When 3C-aluminium nitride is calculated with SevenNet-0 (machine-learned potential), the volume is 10.6 Å³/atom. In experiments on AlN (P63mc), the volume is 10.43 Å³/atom (diffraction).
When orthorhombic vanadium niobium oxide VNbO4 (Cmmm) (+1% (100) biaxial strain) is calculated with PBE, the volume is 11.3 Å³/atom.
When trigonal ordered Ge0.375Si0.625 (P3m1) is calculated with CHGNet 0.3.0 (machine-learned potential), the volume is 21.6 Å³/atom.
When Ge2SiN4 (R3m) (-0.75% biaxial strain in the (0001) plane) is calculated with PET-OMat-S (machine-learned potential), the volume is 9.5 Å³/atom.
When rhombohedral Ga3Al2Sb3As2 (R3m) is calculated with AM05, the volume is 26.9 Å³/atom.
We ran Stillinger-Weber (force field) on Hg4S3Te (Cm) and found that its volume is 27.0 Å³/atom.
When monoclinic intermetallic Mg5Hg (P2/m) is calculated with PBE, the volume is 21.8 Å³/atom.
We ran PBE+D3(BJ) on tetragonal InCuH2O2 (P-4m2) (P = 2 GPa) and found that its volume is 10.6 Å³/atom.